compound	space group	case	theory	remark	formation enthalpy [eV/atom]	observed
Zr2NbSiN2	Cm	-	r2SCAN	doubtful: it includes the strain energy of another functional's geometry	-0.89	-
CrSi2-type niobium digermanide	-	-	PBE	doubtful: it includes the strain energy of another functional's geometry	-0.32	formation enthalpy -87.1 kJ/mol, or -0.301 eV/atom (hexagonal, 298 K, derived from disproportionation temperature and thermodynamic data)
Mn$_{2}$Co$_{3}$Ni$_{3}$	P-4m2	-	PET-OMat-S (machine-learned potential)	-	-0.02	-
alpha-magnesium dichloride	-	2D sheet, 1 monolayer	PET-MAD-S 1.6+D3(BJ) (machine-learned potential)	-	-2.18	-
gallium(II) telluride (GaTe)	I4/mcm	-	PBEsol	-	-0.20	GaTe (C2/m): formation enthalpy -78.8 kJ/mol (298 K, calorimetry)
ordered Cd$_{0.5}$Zn$_{0.5}$Al$_{0.5}$Ga$_{1.5}$O$_{4}$	Cm	-	RPBE	doubtful: it includes the strain energy of another functional's geometry	-1.59	-
ordered Cs$_{0.5}$K$_{0.5}$HF$_{2}$	I422	-	SevenNet-0 (machine-learned potential)	-	-2.26	-
BiSbSe$_{2}$Te	R3m	2D sheet, 1 monolayer	PET-OMAD-S+D3(BJ) (machine-learned potential)	-	-0.11	-
caesium metaarsenite (CsAsO$_{2}$)	Pbcm	-	SCAN	doubtful: it includes the strain energy of another functional's geometry	-1.68	-
Sn2CGe	R3m	-	PET-OMat-S (machine-learned potential)	-	0.64	-
CoNiSi$_{4}$	R-3m	-	LDA	-	-0.57	-
ordered Ga$_{0.4}$Al$_{0.6}$P$_{0.4}$As$_{0.6}$	Cm	-	PET-OMat-S (machine-learned potential)	-	-0.47	-
ordered Hf$_{0.5}$Zr$_{0.5}$SeTe	C2/m	-	PBE+D3(BJ)	-	-1.09	-
ordered Hf$_{0.25}$Zr$_{0.25}$Ti$_{0.5}$Ge$_{0.5}$Si$_{1.5}$	C2	-	r2SCAN	-	-0.45	-
ordered PdGe$_{0.5}$Si$_{0.5}$	Pmc2$_{1}$	-	PBE	-	-0.46	-
zirconium(IV) telluride (ZrTe$_{2}$)	P-3m1	2D sheet, 1 monolayer	PBE	doubtful: it includes the strain energy of another functional's geometry	-0.87	-
In$_{5}$AlP$_{6}$	Pmm2	-	WC	doubtful: it includes the strain energy of another functional's geometry	-0.28	-
YRe2	P63/mmc	-	AM05	doubtful: it includes the strain energy of another functional's geometry	-0.15	formation enthalpy -32.45 kcal/mol (298 K)
ordered HgS$_{0.5}$Te$_{0.5}$	Pmn2$_{1}$	-	PBEsol	-	-0.13	-
ordered In$_{0.4}$Ga$_{0.2}$Al$_{0.4}$P	R3m	-	LDA	doubtful: it includes the strain energy of another functional's geometry	-0.38	-
PtPdGe$_{2}$	Pmn2$_{1}$	-	r2SCAN	doubtful: it includes the strain energy of another functional's geometry	-0.46	-
ordered Mg$_{0.75}$Zn$_{0.25}$SiN$_{2}$	P1	-	PBE	-	-1.08	-
AgCuAl	Imm2	-	LDA	doubtful: it includes the strain energy of another functional's geometry	-0.14	-
CdI2-type tin(IV) selenide	-	-	PBEsol+D3	-	-0.37	formation enthalpy -120 kJ/mol (298 K, thermochemical tables)